crystal; symmetry; system; method; result; lab value
body-centered cubic K; -; under 3 GPa; GGA-PBEsol; "a-axis length 4.582 Å; ρ_calc 1.349 g/cc; avg. NN distance r_NN 3.968 Å; min. K–1NN distance 3.968 Å; longest K–neighbour distance in the first coordination sphere 3.968 Å; relative volume change -32.24 %"; "K (Im-3m) at ambient pressure: a = 5.2 Å; K (bcc, Im-3m) at ambient pressure: density = 0.86 g/cm³"
rocksalt CaTe; -; under 2 GPa; GGA-PBEsol; "a-axis length 6.204 Å; ρ_calc 4.663 g/cc; avg. NN distance r_NN 3.102 Å; min. Ca–1NN distance 3.102 Å; longest Ca–neighbour distance in the first coordination sphere 3.102 Å; relative volume change -4.371 %"; "CaTe (B1, Fm-3m) at ambient pressure: density = 4.33 g/cm³; CaTe (cubic, Fm-3m) at ambient pressure: a = 6.358 Å"
ScInN2; P3m1; -; GGA-PBEsol; "a-axis length 3.533 Å; c 5.459 Å; ρ_calc 5.283 g/cc; avg. NN distance r_NN 2.108 Å"; -
zincblende CdTe; -; under 6 GPa; GGA-PBEsol; "a-axis length 6.257 Å; ρ_calc 6.509 g/cc; avg. NN distance r_NN 2.709 Å; min. Cd–1NN distance 2.709 Å; longest Cd–neighbour distance in the first coordination sphere 2.709 Å; relative volume change -10.49 %"; "CdTe (F-43m) at ambient pressure: density = 5.85 g/cm³ (polycrystal, hot-pressed); CdTe (β, cubic, F-43m) at ambient pressure: a = 6.48 Å"
theta-NTa; -; under 3 GPa; r²SCAN; "a-axis length 2.928 Å; c 2.878 Å; ρ_calc 15.16 g/cc; avg. NN distance r_NN 2.220 Å; min. Ta–1NN distance 2.220 Å; longest Ta–neighbour distance in the first coordination sphere 2.220 Å"; "NTa (B_h, P-6m2) at ambient pressure: a = 2.936, c = 2.885 Å; NTa (hexagonal, P-62m) at ambient pressure: density = 14.36 g/cm³ (theoretical (X-ray) density)"
diamond (C); -; under 6 GPa; GGA-PBEsol; "a-axis length 3.541 Å; ρ_calc 3.593 g/cc; avg. NN distance r_NN 1.533 Å; min. C–1NN distance 1.533 Å; longest C–neighbour distance in the first coordination sphere 1.533 Å; relative volume change -1.291 %"; "C (cubic, Fd-3m) at ambient pressure: a = 3.57 Å (298 K); C (diamond, Fd-3m) at ambient pressure: density = 3.51 g/cm³ (298 K, type I)"
Br4K2Pd; P4/mmm, tetragonal; uniaxial strain ε = +1% along [001]; r²SCAN; "a-axis length 7.430 Å; c 4.337 Å; ρ_calc 3.497 g/cc; avg. NN distance r_NN 2.731 Å; min. Br–1NN distance 2.459 Å; longest Br–neighbour distance in the first coordination sphere 2.459 Å"; unstrained Br4K2Pd (P4/mmm): a = 7.409, c = 4.309 Å (diffraction), density = 3.559 g/cm³
B20 FeSi; -; under 3 GPa; GGA-PBEsol; "a-axis length 4.388 Å; ρ_calc 6.597 g/cc; avg. NN distance r_NN 2.253 Å; min. Fe–1NN distance 2.253 Å; longest Fe–neighbour distance in the first coordination sphere 2.692 Å; relative volume change -1.202 %"; "FeSi (P213) at ambient pressure: density = 6.1 g/cm³ (300 K); FeSi (cubic B20, P213) at ambient pressure: a = 4.495 Å (X-ray diffraction)"